Simulation summary

PBE run on body-centered cubic Al finished: cell volume per atom = 16.9 Å³/atom; vs observed: Al (Fm-3m): volume 16.60 Å³/atom (diffraction)